Calculated properties

## beta-magnesium orthosilicate, at 20 GPa
HSE06 results
calculated band gap: 7.34 eV
measured: Mg2SiO4 (forsterite, Pnma) at ambient pressure: band gap = 8.4 eV (single crystal)

## titanite-type CaGe2O5 (C2/c), +1.2% biaxial strain in the (100) plane
PET-OMat-S+D3(BJ) (machine-learned potential) results
energy relative to the unstrained cell: 3.050 meV/atom
mean in-plane stress, positive in tension: 3.437 GPa

## AgIrS2 (P-3m1)
WC results
remark: doubtful: the gap is so narrow that the bands may be inverted
hole mass (harmonic mean over directions): 0.365 m_e

## CuNbO3 (copper niobium oxide) (P2_1/c), (100) in-plane biaxial strain of +1.6%, no out-of-plane cell relaxation
HSE06 results
calculated band gap: 1.86 eV
measured: unstrained CuNbO3 (C2/m): band gap = 2.0 eV (approximate value)

## KCNS (Pbcm), +2% uniaxial strain along [100]
LDA results
calculated smallest direct gap: 3.932 eV

## Ba5As2OSe (P4/mmm)
HSE06 results
bulk modulus: 39 GPa

## Th2NAsO (P1)
r2SCAN results
volume: 20.0 Å³/atom

## Au-Cu compound AuCu (Pm-3m), -2.4% equibiaxial strain in (001)
r2SCAN results
volume: 14.6 Å³/atom
measured: unstrained AuCu (P4/mmm): volume = 14.39 Å³/atom (diffraction)

## Ni-Zn-Ga compound NiZn2Ga (P6_3/mmc)
OFR2 results
density of states within about 0.2 eV of the Fermi level: 0.253 states/eV per atom

## Co-Mn-Ga compound Co2MnGa (P4/mmm), starting from P4/mmm structure 2
SevenNet-l3i5 (machine-learned potential) results
remark: doubtful: it relaxed to a cell whose proportions differ from the given one's by over 8%
elastic constant C44: 109.6 GPa
energy relative to the P4/mmm (form 1) structure: 41.24 meV/atom
Poisson's ratio (Hill average): 0.311
longitudinal speed of sound in a polycrystal: 4.614 km/s
transverse speed of sound in a polycrystal: 2.414 km/s
elastic Debye temperature: 353.0 K
measured: Co2MnGa (L21 full Heusler, Fm-3m): Debye temperature = 360 K (single crystal, calorimetric, specific heat)

## Ba-Rh-Sn compound BaRh3Sn2 (P6/mmm)
PBEsol results
volume: 20.6 Å³/atom

## ZnTe (P63mc), +2% biaxial strain in the (0001) plane, other dimensions held
HSE06@PBE results
calculated smallest direct gap: 1.876 eV
measured: unstrained ZnTe (cubic, F-43m): band gap = 2.26 eV (300 K)

## Ru7Co (P-6m2)
LDA results
net moment: 0.12 μB/atom

## InGa3P2Sb2 (Cmm2), in the unit cell of InAl3P2Sb2
PBEsol results
bulk modulus: 58 GPa

## Ag2CuNTe4 (P-42_1m)
r2SCAN+SOC results
energy of formation: 0.31 eV/atom

## H8TiN2F6 (P-3m1), at 1 GPa
r2SCAN+D3(BJ) results
onset of strong absorption (10 per μm): 5.598 eV
reflectance at 589 nm: 5.483 %
refractive index at 589 nm: 1.611
extinction coefficient at 589 nm: 0.000
refractive index at 193 nm: 1.438
extinction coefficient at 193 nm: 1.171

## ordered CdS0.6Se0.4 (Immm), sheared by +1.5% between the [001] and [100] axes
PBEsol results
density of states within about 0.2 eV of the Fermi level: 0.203 states/eV per atom
energy relative to the unstrained cell: 0.626 meV/atom
shear stress: 0.662 GPa

## In2MnZnF6 (indium manganese zinc fluoride) (Fm-3m)
PBEsol results
mean electron mass: 0.42 m_e

## ε-molybdic oxide
rev-vdW-DF2 results
volume: 12.8 Å³/atom
measured: MoO3 (Pnma): volume = 12.69 Å³/atom (diffraction)

## Mn-Co compound MnCo3 (P6_3/mmc)
PBEsol+DMFT results
largest lasting moment of a d shell in the paramagnet: 1.403 μB
largest instantaneous moment of a d shell: 2.462 μB
mass enhancement of the quasiparticles: 2.074

## C8H18N2S4 (C2/m)
ωB97X results
calculated band gap: 7.48 eV

## HgGaBr4 (mercury gallium bromide) (P-1)
r2SCAN+rVV10 results
mean electron mass: 1.21 m_e

## cubic lanthanum orthoferrite (Pm-3m)
PBEsol results
net moment: 0.54 μB/atom
measured: LaFeO3 (orthorhombic perovskite, Pnma): saturation moment per atom = 0.0088 μB (single crystal, in a saturating field, weak ferromagnetic moment of canted antiferromagnet)

## Hf3Zr3PdSb2 (hafnium zirconium palladium antimonide) (P-62m)
PET-OMat-S (machine-learned potential) results
volume: 21.7 Å³/atom